First-principles data

Within r2SCAN-L, SmCsGeSe4 [No. 19] is found to have an atomic volume of 32.0 Å^3/atom. Measurements on it find a volume of 31.04 Å³/atom (298 K, diffraction).

Within r2SCAN, Cr23C6 [Fm-3m] is found to have a formation energy per atom of 0.09 eV/atom. In the lab, Cr23C6 (Fm-3m) shows a formation enthalpy of -328.4 kJ/mol (cubic, 298 K).

YSi2 [P6/mmm] was studied in r2SCAN0, where its formation energy per atom equals -0.50 eV/atom.

OsGe2 [No. 12] was studied in vdW-DF3-opt2, where its formation energy per atom equals -0.06 eV/atom.